Computed values

| Formula | Symmetry | measured | Theory | Cell volume per atom [Å3/atom] |
|---|---|---|---|---|
| intermetallic Mg4Sc5Rh | P4/mmm | - | DFT-PBEsol | 21.5 |
| ordered Rb0.75K1.25PdSSe | P1 | - | MACE-MPA-0+D3(BJ) (machine-learned potential) | 25.8 |
| LuSc3H4O4Se4 | Cm | - | DFT-HSE06 | 14.8 |
| Co4Hf2SiGe3 | Amm2 | - | DFT-HSE06 | 13.8 |
| ordered CaMg0.25Zn0.75 | I4/mmm | - | MACE-MPA-0 (machine-learned potential) | 26.5 |
| hafnium aluminum sulfide (Hf4Al2S) | P-1 | - | DFT-PBEsol | 18.9 |
| intermetallic Sc2TiNi3 | P63/mmc | - | DFT-PBEsol | 14.4 |
| tantalum molybdenum boride (TaMo2B2) | P4/mbm | - | PET-OMat-S (machine-learned potential) | 11.9 |
| intermetallic MnAl2Ga | P42/mnm | - | DFT-PBEsol | 15.9 |
| europium palladium phosphide (EuPdP) | P63/mmc | - | MACE-MPA-0 (machine-learned potential) | 20.8 |
| CsCl-type barium monoselenide | - | BaSe (Fm-3m): volume 35.94 Å³/atom (diffraction) | MS-PBEl | 32.2 |
| Ag4Al3 | C2/m | - | EAM (force field) | 16.7 |
| intermetallic Hf3Ir5 | Pbam | - | DFT-PBEsol | 16.1 |
| V12Mo2SiGe | Fm-3 | - | PET-OMAD-S (machine-learned potential) | 13.3 |
| Pd4Pt2Ge3 | Amm2 | - | DFT-HSE06 | 15.1 |
| Zr3Se | I-4 | - | PET-OMat-S (machine-learned potential) | 20.8 |
| BaO3 | Aea2 | - | r2SCAN+D3(BJ) | 16.5 |
| yttrium scandium indium nitride (YSc2In2N5) | I4/mmm | - | DFT-r2SCAN | 12.7 |
| YScCu2O2Te2 | P4mm | - | DFT-PBEsol | 17.2 |
| CaMgAuIn | C2/m | - | PET-OMAD-S (machine-learned potential) | 23.2 |
| intermetallic Au2In | Cmc21 | - | DFT-PBEsol | 19.1 |
| ordered Ba0.5Ca1.5LaN2 | Pm | - | vdW-DF2 | 24.7 |
| magnesium scandium tin silicide (MgSc2SnSi) | Pmc21 | - | LAK | 21.3 |
| Y8FeSb3Te3Se | R-3m | - | SevenNet-l3i5 (machine-learned potential) | 29.3 |
| LaSbO4 (lanthanum orthoantimonate) | C2/c | - | SevenNet-0+D3(BJ) (machine-learned potential) | 14.0 |
| intermetallic TiNi8 | I4/mmm | - | SevenNet-0 (machine-learned potential) | 11.0 |
| hafnium iron germanide (HfFeGe) | I4/mmm | - | DFT-r2SCAN | 15.9 |
| intermetallic ScTiNi4Al2 | Amm2 | - | DFT-PBEsol | 13.5 |
| rhombohedral NdOF | R-3m | volume 14.74 Å³/atom (diffraction) | DFT-r2SCAN | 14.7 |
| intermetallic LaAuSn | P63mc | - | SevenNet-l3i5 (machine-learned potential) | 26.6 |
| vanadium ruthenium silicide (VRu2Si) | P42/mmc | - | DFT-PBEsol | 12.7 |
| ordered Al0.75Ga0.25Te0.25Se0.25S0.5 | Pm | - | AM05 | 26.4 |